DFT results

3R-MoSSe, [11-20] axis strained uniaxially by +2%; DFT (r2SCAN); theoretical band gap: 0.75 eV [measured: MoSSe (P3m1): optical gap = 1.78 eV (film, 1 layer, 0 K, photoluminescence of the neutral exciton)]
Mg2CaHgTe4 in #160; DFT-PBE (remark: doubtful); density of states within about 0.2 eV of the Fermi level: 0.147 states/eV per atom
BiTeCl (bismuth tellurochloride), 2D form, uniaxially strained by -0.8% along a shortest lattice vector; SCAN (remark: doubtful); electron affinity: 4.05 eV
SnSSe in #156, (0001) biaxial strain, ε = -1.6%; PBE+D3(BJ); energy relative to the unstrained cell: 5.592 meV/atom; mean in-plane stress, positive in tension: -2.286 GPa